With GGA-PBE, we obtain for In₃I₂Br in P6̄m2 (remark: doubtful) an ε∞ (isotropic average) of 6.218. With WC, we obtain for Sn₂Pb₂Se₃Te in P4/mmm (remark: doubtful: it includes the strain energy of another functional's geometry) a heat of formation of -0.41 eV per atom. With LDA, we obtain for GeSn5N8 in I-4 (remark: without LO-TO splitting) a maximum zone-center phonon frequency (no LO-TO splitting) of 758 1/cm. Calculations on GeSi3O8 in C2/m (-1.5% biaxial strain in the (100) plane) with PET-MAD-S 1.6 (machine-learned potential) yield a volume of 8.0 Å^3/atom. Calculations on Sr₂ZnWO₆ in P2₁/c (+1% equibiaxial strain in (001)) with GGA-PBE yield a theoretical minimum direct band gap of 3.242 eV. With GGA-PBEsol, we obtain for a sheet of HfTiSiGeTe8 (remark: doubtful) a valence band maximum below the vacuum level of 4.59 eV. Calculations on MoSiC₂ in P6₃mc (-1% equibiaxial strain in (0001)) with SevenNet-l3i5 (machine-learned potential) yield a volume of 11.4 Å^3/atom. Calculations on BaPbZr₂O₆ in Pmm2 (+3% equibiaxial strain in (100)) with r²SCAN yield a theoretical band-gap energy of 3.98 eV. Measurements on GaN (P63mc) find a highest zone-centre phonon of 692 cm⁻¹ (300 K, inelastic x-ray scattering). Calculations on wurtzite GaN with GGA-PBE (remark: without LO-TO splitting) yield a maximum zone-center phonon frequency (no LO-TO splitting) of 653 1/cm. Calculations on PdNi3Ge2Si2 in Pm with SevenNet-0 (machine-learned potential) yield a volume of 13.7 Å^3/atom. With HSE06@PBE, we obtain for CsO₃Cl in Pmn2₁ (+3% equibiaxial strain in (100)) a theoretical minimum direct band gap of 7.055 eV. Calculations on Zr2TiN3 in P21/m with SevenNet-0 (machine-learned potential) (remark: without LO-TO splitting) yield a maximum zone-center phonon frequency (no LO-TO splitting) of 517 1/cm. Calculations on HfSnS2Se2 in P3m1 with MACE-MPA-0+D3(BJ) (machine-learned potential) yield a volume of 23.4 Å^3/atom. With PET-OMat-S (machine-learned potential), we obtain for Pt₃In₃Ga₂ in Pmm2 a heat of formation of -0.27 eV per atom. With r²SCAN, we obtain for In₃NAs₂ in I4̄m2 a bulk elastic modulus of 74 GPa. In the lab, Ag (Fm-3m) shows a C44 of 46.12 GPa (single crystal, 293 K, adiabatic), a Poisson's ratio of 0.37 (polycrystal, 295 K), a longitudinal speed of sound of 3700 m/s (298 K, approximate typical value), a transverse speed of sound of 1.61 km/s (polycrystal, 295 K) and a Debye temperature of 215 K (fcc, 298 K). Calculations on fcc Ag with LDA yield an elastic modulus C44 of 59.01 GPa, a VRH Poisson's ratio of 0.373, a polycrystalline longitudinal sound velocity of 4.138 km s⁻¹, a S-wave velocity of the polycrystalline material of 1.862 km s⁻¹ and a Debye temperature derived from elastic moduli of 248.0 K.